| crystal | space group | case | experiment | functional | remark | result |
|---|---|---|---|---|---|---|
| In1 Lu2 Se1 | R$\bar{3}$m, no. 166 | - | - | GGA-PBEsol | without LO-TO splitting | maximum zone-center phonon frequency (no LO-TO splitting) 204 1/cm |
| Cd2 Mg2 Se1 Te3 | R3m, no. 160 | - | - | GGA-PBEsol | - | E$_{form}$ -0.64 eV atom⁻¹ |
| Ga2 P1 Sb1 | Cm, no. 8 | - | - | r²SCAN | without LO-TO splitting | maximum zone-center phonon frequency (no LO-TO splitting) 356 1/cm |
| Al1 Au1 N2 Zr4 | P$\bar{6}$m2, no. 187 | - | - | r²SCAN | - | cell volume per atom 16.5 Å³ per atom |
| Ga3 In2 P4 Sb1 | Cm, no. 8 | - | - | HSEsol | - | effective mass of electrons 0.10 m0 |
| Ba2ScTaO6 | P4/mmm | - | Ba2ScTaO6 (Fm-3m): band gap = 4.66 eV (powder, diffuse reflectance) | WC | - | calculated electronic band gap 2.90 eV |
| As4 Ga4 Hg1 Te1 | R3m, no. 160 | - | - | r²SCAN | - | cell volume per atom 24.9 Å³ per atom |
| zinc-blende CdS | F-43m | -0.75% uniaxial strain along [111] | - | GGA-PBEsol | - | strain energy E$_s$ 0.307 meV atom⁻¹; uniaxial stress (tension positive) -0.510 GPa |
| Cd1 Pb1 Se4 Sn2 | P2/m, no. 10 | uniaxial [100] strain of +0.75% | - | HISS | - | calculated electronic band gap 0.00 eV |
| Ta2CrCo3 | R-3m | - | - | SevenNet-0 (machine-learned potential) | - | c$_{44}$ 39.48 GPa; maximum zone-centre vibrational frequency of the computational cell 288.2 1/cm; Poisson's ratio (Hill) 0.383; longitudinal wave velocity of the polycrystalline aggregate 4.712 km/s; isotropic aggregate V$_S$ 2.055 km/s; Θ$_D$ (elastic) 294.4 K |
| Cu1 La1 Mg1 P2 | P3m1, no. 156 | - | - | LDA | - | cell volume per atom 19.5 Å³ per atom |
| Ag1 Cu1 | P4/nmm, no. 129 | - | - | TM | - | DOS within ~0.2 eV of E$_F$ 0.283 states/eV per atom; average v$_F$ 10.87 10⁵ m/s |
| Al2 In2 N1 P3 | Pmm2, no. 25 | uniaxial [010] strain of -3% | - | GFN1-xTB (tight binding) | - | cell volume per atom 20.9 Å³ per atom |
| InN | F-43m | +2.4% biaxial strain in the (001) plane, other dimensions held | - | r²SCAN | - | strain energy E$_s$ 15.12 meV atom⁻¹; average in-plane normal stress (+ tensile, − compressive) 6.442 GPa |
| CaO2 | Pna21 | -1% biaxial strain in the (001) plane | - | r2SCAN+D3(BJ)-ATM | - | static ε$_r$ 8.5 |
| Co1 La1 Si3 | Fmm2, no. 42 | - | - | r²SCAN | - | lattice parameter along the a axis 5.893 Å; lattice constant b 5.891 Å; lattice constant c 9.646 Å; calculated density 5.596 g/cm^3; average distance from each atom to its closest neighbor 2.439 Å; avg. distance from Co to its 5 NNs 2.291 Å |